DFT results

Crystal & Symmetry & System & Method & Remark & Volume [Å³ per atom] & measured \\
\hline
SnO$_{2}$ & P4$_{2}$/nmc & - & r2SCAN & doubtful & 11.4 & SnO2 (P42/mnm): volume 11.92 Å³/atom (diffraction) \\
zinc-blende GaP & F-43m & - & r2SCAN & - & 20.3 & volume 20.24 Å³/atom (diffraction) \\
CoAg2Cu & R3m & -2% uniaxial strain along [0001] & EAM (force field) & - & 14.5 & - \\
ZrSnO4 & C2 & - & PBEsol & - & 25.2 & - \\
Ga$_{6}$PAs$_{3}$Sb$_{2}$ & P3m1 & - & MACE-MPA-0 (machine-learned potential) & - & 20.3 & - \\
MnAu & Pm$\bar{3}$m & - & PBE & - & 16.5 & - \\
ordered Mg$_{0.75}$Cd$_{0.25}$S & P$\bar{4}$3m & - & PBEsol & - & 23.1 & - \\
V3Ni2Ge & Fd-3m & - & PBE & - & 13.0 & - \\
Na3As-type Li$_{3}$P & - & +1% biaxial strain in the (11-20) plane & PBE & - & 15.1 & unstrained Li3P (P63/mmc): volume 14.63 Å³/atom (167 K, diffraction) \\
L12 Al$_{3}$Lu & - & +1% biaxial strain in the (001) plane & PBE & - & 18.7 & - \\
triclinic Mg$_{2}$B$_{2}$O$_{5}$ & - & - & SevenNet-l3i5+D3(BJ) (machine-learned potential) & - & 9.6 & volume 9.57 Å³/atom (diffraction) \\
AuNaAs & P6$_{3}$/mmc & - & PBE & - & 23.6 & - \\
Fe$_{4}$HfY & F$\bar{4}$3m & - & PBEsol & - & 14.3 & - \\
NbTiSr$_{2}$O$_{6}$ & I4/m & -1% uniaxial strain along [100] & r2SCAN & - & 12.5 & - \\
dhcp La & P63/mmc & started as P63/mmc & LDA & - & 35.2 & volume 37.42 Å³/atom (diffraction) \\
Co3NiSi8 & Cmmm & +3% uniaxial strain along [100] & PBE & - & 13.1 & - \\
Hf5SiN8 & I-4 & at 8 GPa & PBE & - & 12.3 & - \\
ordered Mg$_{0.5}$Hg$_{0.5}$O & P3m1 & - & r2SCAN+D4 & - & 14.3 & - \\
TaZrMo4 & F-43m & at 10 GPa & PET-MAD-S 1.6 (machine-learned potential) & - & 16.5 & - \\
CuPt-ordered Ga$_{0.5}$Al$_{0.5}$As & R3m & - & SevenNet-0 (machine-learned potential) & - & 23.6 & - \\
RbLaS₂ & R3̄m & uniaxial strain ε = -0.8% along [0001] & PBE+D3(BJ) & - & 30.0 & unstrained RbLaS2 (R-3m): volume 30.54 Å³/atom (293 K, diffraction) \\
CdInAlO4 & R3m & +1.5% biaxial strain in the (0001) plane & SevenNet-l3i5 (machine-learned potential) & - & 12.9 & - \\
cuprite (Cu$_{2}$O) & - & +2.4% biaxial strain in the (110) plane & rigid-ion Morse (force field) & - & 13.1 & unstrained Cu2O (Pn-3m): volume 12.97 Å³/atom (diffraction) \\
TiO$_{2}$ & P4$_{2}$/nmc & - & LDA & - & 9.4 & TiO2 (P42/mnm): volume 10.41 Å³/atom (diffraction) \\